Calculated properties

formula & symmetry & theory & bulk elastic modulus [GPa] & lab value \\
\hline
TaSnN2 & #194 & r2SCAN & 174 & - \\
IrOs2FeMn2 & #123 & r2SCAN & 244 & - \\
Nb2InO5 & #62 & r2SCAN & 43 & - \\
Ta3Nb4C7 & P63/m & r2SCAN & 322 & - \\
BaGeF6 & R-3 & r2SCAN+rVV10 & 52 & - \\
Cd2Sr3P2Se2 & #166 & r2SCAN & 52 & - \\
Pt2CoMg & #123 & r2SCAN & 170 & - \\
TiMn2N3 & #139 & r2SCAN & 207 & - \\
EuZn7V16O48 & C2/m & r2SCAN & 68 & - \\
KTh2Ga2Ge2N2 & P-3m1 & r2SCAN+rVV10 & 49 & - \\
BeZnTe2 & #122 & r2SCAN & 54 & - \\
MoIrPd & P2/m & r2SCAN & 268 & - \\
BiHf2 & #12 & r2SCAN & 103 & - \\
K3Fe2Co10As36 & P-3 & PBEsol & 125 & - \\
MnCoSr2Si2O10 & #14 & r2SCAN & 135 & - \\
Th2Co14B & P42/mnm & r2SCAN & 167 & - \\
TlTaF8 & P-1 & r2SCAN+rVV10 & 12 & - \\
ZnInSbTe & R3m & r2SCAN+rVV10 & 47 & - \\
VTi2P3O14 & #148 & r2SCAN+U & 96 & - \\
LiB32N32 & #164 & r2SCAN+rVV10 & 148 & - \\
thiogallate-type Al2CdS4 & - & r2SCAN+rVV10 & 46 & bulk modulus = 44.6 GPa (tetragonal) \\
VLaO4 & #88 & r2SCAN+U & 135 & VLaO4 (P21/c): bulk modulus = 106 GPa (equation of state) \\
VZrSi & #129 & r2SCAN & 153 & - \\
Ag3Po2 & Pmma & r2SCAN & 45 & - \\